Task: estimate the DFT-PBEsol result for hexagonal-diamond Ge [P63/mmc] (+2.4% biaxial strain in the (0001) plane).
Answer: strain energy 12.64 meV/atom and average of the two in-plane principal stresses (tension taken as positive) 3.609 GPa

Task: estimate the rSCAN result for Sn2Ag3Li3 [R3m] (uniaxial strain ∥ [1-100]: +0.5%).
Answer: D(E) averaged from about 0.2 eV below to about 0.2 eV above E_F 0.243 states/eV per atom

Task: estimate the MACE-MPA-0 (machine-learned potential) result for Hg2MnGe2 [Fmmm] (remark: not the ground state).
Answer: G_Hill 35.47 GPa and E_Hill 88.04 GPa

Task: estimate the HSE06@PBE result for HAlO2 [Pmn21].
Answer: theoretical E_g^dir 7.979 eV

Q: What does HSE06@PBE give for Zn4SSe2Te [I-4] (uniaxial strain ∥ [100]: +0.75%)?
A: The theoretical E_g^dir is 2.048 eV.

Q: What does DFT (r2SCAN) give for a free-standing 2D crystal of WSeTe?
A: The theoretical E_g^dir is 1.373 eV.

Task: estimate the DFT (r2SCAN) result for ordered Si0.5Sn0.5 [R-3m].
Answer: D(E) averaged from about 0.2 eV below to about 0.2 eV above E_F 0.181 states/eV per atom, Fermi-surface average of v_F 4.494 10⁵ m/s, G_Hill 28.15 GPa, E_Hill 72.35 GPa, C11 83.97 GPa and C12 36.84 GPa

Task: estimate the rVV10 result for CSi2O6 [C2].
Answer: effective mass of electrons 0.51 m_e

Q: What does DFT-PBEsol give for Hf2AgLaO6 [P4/mmm]?
A: The effective mass of electrons is 0.40 m_e.

Task: estimate the Tersoff (force field) result for ordered Si0.5Ge0.5 [P2_1/m] (+1.2% biaxial strain parallel to (001)).
Answer: mean atomic volume 21.6 Å^3/atom

Task: estimate the HSE06@PBE result for MgZn7S8 [P3m1].
Answer: theoretical VBM–CBM gap 3.32 eV

Task: estimate the PET-OMat-S (machine-learned potential) result for KNaSi7 [P3m1].
Answer: K_0 34 GPa

Task: estimate the DFT-PBEsol result for GeSi4 [R3m] (+2.25% shear strain between [11-20] and [1-100]) (remark: doubtful: the gap is so narrow that the bands may be inverted).
Answer: effective mass of electrons 0.28 m_e

Q: What does rev-vdW-DF2 give for Pb4S2SeTe [Pmm2] (at 1 GPa)?
A: The longest Te–neighbour distance in the first coordination sphere is 3.090 Å and the volumetric strain is -2.786 %.

Q: What does DFT-PBEsol give for rocksalt gadolinium monosulfide?
A: The lattice constant a is 5.521 Å, the calculated density is 7.472 g/cc and the average nearest-neighbor distance ⟨d_NN⟩ is 2.760 Å.
In experiments on it, a = 5.566 Å (cubic) and the density is 7.26 g/cm³ (cubic).

Q: What does PET-OMat-S (machine-learned potential) give for stannite GaZn2CuS4 (uniaxial strain ∥ [001]: +0.75%)?
A: The mean atomic volume is 19.7 Å^3/atom.
In the lab, unstrained GaZn2CuS4 (I-42m) shows a volume of 19.03 Å³/atom (299 K, diffraction).

Task: estimate the PET-OMAD-S (machine-learned potential) result for body-centered cubic magnesium.
Answer: mean atomic volume 22.4 Å^3/atom
In the lab, Mg (P63/mmc) shows a volume of 23.24 Å³/atom (diffraction).

Task: estimate the rev-vdW-DF2 result for NbW2Mo3 [C2/m] (-1.6% biaxial strain in the (010) plane).
Answer: D(E) averaged from about 0.2 eV below to about 0.2 eV above E_F 0.471 states/eV per atom

Task: estimate the MACE-MPA-0 (machine-learned potential) result for MgHfTa2O8 [P2].
Answer: lowest q = 0 optical phonon frequency ν_opt (minus sign if imaginary) 90.40 1/cm

Q: What does DFT-PBEsol give for ordered Mg0.75Cd0.25S [P-43m] (-1.5% biaxial strain parallel to (111))?
A: The static dielectric constant κ is 7.1.

Task: estimate the DFT-PBEsol result for ZnPbS2 [P3m1].
Answer: mean atomic volume 25.4 Å^3/atom

Task: estimate the DFT (r2SCAN) result for NaLi2Sb [Fm-3m].
Answer: lowest q = 0 optical phonon frequency ν_opt (minus sign if imaginary) 138.5 1/cm

Q: What does PET-OMat-S (machine-learned potential) give for Sc5Lu3Se [P-62m]?
A: The lowest q = 0 optical phonon frequency ν_opt (minus sign if imaginary) is 65.39 1/cm.

Task: estimate the PET-MAD-S 1.6 (machine-learned potential) result for inverse perovskite strontium lithium hydride [Pm-3m].
Answer: G_Hill 47.39 GPa, E_Hill 99.92 GPa, C11 92.86 GPa, C12 9.61 GPa, C44 51.68 GPa and Poisson's ratio from the Hill-averaged bulk and shear moduli 0.054